| crystal | symmetry | functional | result | measured |
|---|---|---|---|---|
| MnTiN2 | P4/mmm | r2SCAN | net magnetic moment μ 0.00 Bohr magnetons per atom | - |
| Cu₃PbO₄ | Imma | r2SCAN | formation energy from the elements -0.86 eV per atom | - |
| FeCl₂F | C2/c | r²SCAN+U | net magnetic moment μ 0.00 Bohr magnetons per atom | - |
| Sr3CeS7 | Imm2 | r2SCAN | r2SCAN high-frequency relative permittivity 6.22 | - |
| GaLa₃(111) surface | Pm3̄m | r2SCAN | work function 2.99 eV | - |
| NbCsCl₃ | Fd3̄m | r²SCAN+rVV10 | formation energy from the elements -1.59 eV per atom | - |
| Al₂CuNi | P4/mmm | r2SCAN | crystallographic density Dx 5.96 g/cm^3; E_compound − E_competing phases 19 meV per atom; cohesive energy Ec 4.40 eV per atom; DOS(EF) 0.22 per eV per atom | - |
| TbCsSe₂ | P6₃/mmc | PBE | crystallographic density Dx 5.63 g/cm^3; E_compound − E_competing phases -74 meV per atom | - |
| claudetite I (diarsenic trioxide) | - | r2SCAN | r2SCAN high-frequency relative permittivity 3.78 | - |
| Na₂O₂ (disodium peroxide) | Fddd | r2SCAN | net magnetic moment μ 0.00 Bohr magnetons per atom | - |
| GdAgTiO4 | Pnma | r²SCAN+U | mean atomic volume 15.1 Å³/atom | - |
| MnCu4In | F-43m | r2SCAN | largest atomic magnetic moment 4.21 μ_B; saturation magnetic polarisation Js 0.59 T; magnitude of the spin polarization at the Fermi level 30 %; lowest energy among non-FM spin configurations, referenced to FM 68 meV per magnetic atom | MnCu4In (P63mc): ordered moment = 4.5 μB (for Mn, at 22 K, by neutron diffraction) |